Computed values

r²SCAN+D4 predicts that MgZn4O5 (C2/m) (-0.5% biaxial strain in the (001) plane) has a calculated VBM–CBM gap of 2.1 eV. When Mg0.2Zn0.8O (wurtzite, P63mc) is measured, the band gap is 3.58 eV (film, 300 K, UV-Vis transmittance and reflectance).
PBEsol predicts that Yb2RbTlS2Se2 (#160) ((0001)-plane biaxial strain: -1.2%) has an a of 3.992 Å, a unit-cell edge length c of 45.11 Å, a density of 6.866 g/cc, a ⟨d_NN⟩ of 2.855 Å, a shortest center-to-vertex distance in the Tl coordination polyhedron of 3.092 Å and a longest Tl–neighbour distance in the first coordination sphere of 3.119 Å.
r²SCAN+rVV10 gives Sn2TeSe (#123) a mean atomic volume of 29 Å³ per atom.
PET-MAD-S 1.6 (machine-learned potential) gives NbW2SiGe5 (#8) a bulk modulus K of 162 GPa.
PBEsol gives Zn3As2 (#224) a DOS within ~0.2 eV of E_F of 0.196 states/eV per atom.
LDA gives MoFeB (#69) a magnetization M of 0.0 μB/atom.
PBEsol predicts that Pb2ZnS2Se (#156) has a mean atomic volume of 23 Å³ per atom.
PET-MAD-S 1.6 (machine-learned potential) gives In3AlSbN3 (#25) a Hill shear modulus of 41.26 GPa and a Young's modulus (Voigt–Reuss–Hill average) of 109.1 GPa.